ZnIn2SnO6 in R3
functional: HSE06 hybrid DFT
theoretical band gap: 2.97 eV

Ca3Ti2O7 in Cmc21
functional: PBE0
theoretical band gap: 4.86 eV
measured: band gap = 3.94 eV (single crystal, 300 K, optical absorption)

MgSc2O4 in Fd-3m
functional: r2SCAN meta-GGA
theoretical band gap: 4.46 eV

ordered Cs0.75Na0.25O2 in I-42m
functional: HSE06 hybrid DFT
theoretical band gap: 2.49 eV